With r2SCAN shifted to the HSE06 gap, we obtain for HgZnP2O7 [C2, #5] a refractive index at long wavelengths of 1.77, an electronic permittivity of 3.15, a refractive index at 589 nm of 1.80, a birefringence at long wavelengths of 0.067, a birefringence at 589 nm of 0.073 and a Abbe number of 49.
With r2SCAN shifted to the HSE06 gap, we obtain for LuZrF7 [P21, #4] a refractive index at long wavelengths of 1.49, an electronic permittivity of 2.21, a refractive index at 589 nm of 1.49, a birefringence at long wavelengths of 0.013, a birefringence at 589 nm of 0.014 and a Abbe number of 87.
With r2SCAN shifted to the HSE06 gap, we obtain for LiSr3TaO6 [R-3c, #167] a refractive index at long wavelengths of 1.89, an electronic permittivity of 3.59, a refractive index at 589 nm of 1.93, a birefringence at long wavelengths of 0.004, a birefringence at 589 nm of 0.005 and a Abbe number of 38.
Calculations on K2TiGeS5 [Cmc21] with r2SCAN+rVV10 shifted to the HSE06 gap yield a refractive index at long wavelengths of 2.32, an electronic permittivity of 5.36, a refractive index at 589 nm of 2.53, a birefringence at long wavelengths of 0.154, a birefringence at 589 nm of 0.299 and an onset of direct absorption at 1 per μm of 2.57 eV.
With r2SCAN+U shifted to the HSE06 gap, we obtain for PbFeO4 [P2/c, #13] a refractive index at long wavelengths of 2.95, an electronic permittivity of 8.70, a refractive index at 589 nm of 3.45, a birefringence at long wavelengths of 0.416, a birefringence at 589 nm of 1.530 and an onset of direct absorption at 1 per μm of 1.50 eV.
Experimentally, NaBr (Fm-3m) has a refractive index of 1.6412 (at 589.3 nm) and an electronic permittivity of 2.62 (square of refractive index, labelled sodium D line). Calculations on rock-salt NaBr [Fm-3m] with r2SCAN+rVV10 shifted to the HSE06 gap yield a refractive index at long wavelengths of 1.69, an electronic permittivity of 2.86, a refractive index at 589 nm of 1.72, a Abbe number of 37, an onset of direct absorption at 1 per μm of 5.50 eV and a calculated onset above band gap of 0.01 eV.
With r2SCAN+U shifted to the HSE06 gap, we obtain for Sr3TiVO7 [I4mm] a refractive index at long wavelengths of 2.11, an electronic permittivity of 4.43, a refractive index at 589 nm of 2.17, a birefringence at long wavelengths of 0.076, a birefringence at 589 nm of 0.086 and an onset of direct absorption at 1 per μm of 4.24 eV.
With r2SCAN+rVV10 shifted to the HSE06 gap, we obtain for Ca3SbBr3 [Pm-3m, #221] a refractive index at long wavelengths of 2.15, an electronic permittivity of 4.62, a refractive index at 589 nm of 2.35, an onset of direct absorption at 1 per μm of 2.46 eV, a calculated onset above band gap of 0.00 eV and an onset of direct absorption at 10 per μm of 2.86 eV.
Calculations on Ca2N2Se [P-1, #2] with r2SCAN shifted to the HSE06 gap yield a refractive index at long wavelengths of 2.41, an electronic permittivity of 5.82, a refractive index at 589 nm of 3.33, a birefringence at long wavelengths of 0.461, a birefringence at 589 nm of 1.585 and an onset of direct absorption at 1 per μm of 1.84 eV.
With r2SCAN+U shifted to the HSE06 gap, we obtain for MgTi2(PO4)3 [R-3c] a refractive index at long wavelengths of 2.78, an electronic permittivity of 7.72, a refractive index at 589 nm of 1.72, a birefringence at long wavelengths of 2.159, a birefringence at 589 nm of 0.375 and an onset of direct absorption at 1 per μm of 0.47 eV.
Calculations on KAcCu2H6 [C2/c] with r2SCAN shifted to the HSE06 gap yield a refractive index at long wavelengths of 2.12, an electronic permittivity of 4.48, a refractive index at 589 nm of 2.27, a birefringence at long wavelengths of 0.060, a birefringence at 589 nm of 0.084 and an onset of direct absorption at 1 per μm of 2.79 eV.
With r2SCAN+rVV10 shifted to the HSE06 gap, we obtain for C10H8Br2Cl2CuN2 [P21/c, #14] a refractive index at long wavelengths of 1.81, an electronic permittivity of 3.26, a refractive index at 589 nm of 1.84, a birefringence at long wavelengths of 0.258, a birefringence at 589 nm of 0.273 and a Abbe number of 30.